Crystal & Space group & System & Method & Remark & Highest phonon wavenumber at q = 0 (without LO–TO splitting) [cm⁻¹] & expt. \\
\hline
Cu$_{2}$GeP$_{2}$ & I$\bar{4}$2d & - & PET-OMAD-S (machine-learned potential) & without LO-TO splitting & 402 & - \\
ZnPb$_{4}$S$_{5}$ & R$\bar{3}$m & - & PET-MAD-S 1.6 (machine-learned potential) & without LO-TO splitting & 268 & - \\
CO$_{2}$-III & Cmce & at 6 GPa & rev-vdW-DF2 & without LO-TO splitting & 2374 & CO2 (alpha-CO2 (cubic), Pa-3): highest zone-centre phonon = 2344 cm⁻¹ (film, 65 K, infrared transmission spectroscopy) \\
CdSb$_{2}$SeSCl$_{2}$ & Cm & - & PBEsol & without LO-TO splitting & 277 & - \\
CH3Br & Cmc21 & - & HSE06+D3 & without LO-TO splitting & 3206 & - \\
CaSrPb$_{2}$S$_{4}$ & P2/m & - & PET-MAD-S 1.6 (machine-learned potential) & without LO-TO splitting & 259 & - \\
Hg$_{2}$BeSe$_{2}$Te & P3m1 & - & r2SCAN & without LO-TO splitting & 510 & - \\
Ga$_{2}$NiMg$_{6}$ & P$\bar{6}$2m & - & SevenNet-l3i5 (machine-learned potential) & without LO-TO splitting & 234 & - \\
elpasolite BiAgCs$_{2}$Cl$_{6}$ & - & - & PBEsol & without LO-TO splitting & 273 & highest zone-centre phonon = 280 cm⁻¹ (single crystal, Raman spectroscopy at 532 nm) \\
CeCoAs2 & P4/nmm & - & PET-OMat-S (machine-learned potential) & without LO-TO splitting & 256 & - \\
TaAsSe & Immm & - & PET-MAD-S 1.6 (machine-learned potential) & without LO-TO splitting & 282 & - \\
Mo$_{4}$TaTi & Cmmm & - & PET-OMat-S (machine-learned potential) & without LO-TO splitting & 261 & - \\
AlCu$_{6}$Ge & P4/mmm & - & HISS & without LO-TO splitting & 275 & - \\
Ba2ZnO3 & P-3m1 & - & LDA & without LO-TO splitting & 448 & - \\
InTiCl$_{6}$ & R$\bar{3}$ & - & PBEsol & without LO-TO splitting & 279 & - \\
Mn5Sn6 & Immm & - & PBEsol & not the ground state; without LO-TO splitting & 205 & - \\
SnPt$_{6}$Ta & P4/mmm & - & HSE06 & without LO-TO splitting & 178 & - \\
Ag$_{3}$Au$_{2}$Pd$_{4}$ & C2/m & - & EAM (force field) & without LO-TO splitting & 183 & - \\
Cu$_{3}$V$_{4}$InO$_{12}$ & Im$\bar{3}$ & - & PET-OMat-S (machine-learned potential) & without LO-TO splitting & 676 & - \\
HgF & I4/mmm & at 1.5 GPa & HSE06+D3 & without LO-TO splitting & 350 & - \\
Cd$_{4}$PbS$_{5}$ & I4/mmm & - & PET-MAD-S 1.6 (machine-learned potential) & without LO-TO splitting & 286 & - \\
Cu$_{2}$HfK$_{2}$S$_{4}$ & C2/m & - & PET-OMat-S (machine-learned potential) & without LO-TO splitting & 313 & - \\
Ni$_{6}$PtW & P4/mmm & - & EAM (force field) & without LO-TO splitting & 301 & - \\
Hg5ZnS4Te2 & P3m1 & - & Stillinger-Weber (force field) & without LO-TO splitting & 432 & - \\
CSe$_{2}$ & Pnma & - & LDA & without LO-TO splitting & 1312 & - \\
Al$_{4}$CuRu$_{3}$ & Pmmm & - & PET-OMat-S (machine-learned potential) & without LO-TO splitting & 393 & - \\
Ga$_{4}$Zr$_{3}$ & Immm & - & PET-OMat-S (machine-learned potential) & without LO-TO splitting & 297 & - \\
ReLaK$_{2}$N$_{4}$ & I$\bar{4}$ & - & PET-OMat-S (machine-learned potential) & doubtful: it relaxed to a cell whose proportions differ from the given one's by over 8%; without LO-TO splitting & 943 & - \\
Ga$_{2}$AlIn$_{3}$P$_{3}$Sb$_{3}$ & P31m & - & PBEsol & without LO-TO splitting & 401 & - \\
Ta2P & I4/mcm & - & PBEsol & without LO-TO splitting & 397 & - \\
MnAuS$_{2}$ & P2/c & - & PET-OMat-S (machine-learned potential) & without LO-TO splitting & 369 & - \\
2H-PbI$_{2}$ & - & - & rev-vdW-DF2 & without LO-TO splitting & 110 & PbI2 (layered hexagonal, P-3m1): highest zone-centre phonon = 94.1 cm⁻¹ (film, 300 K, Raman) \\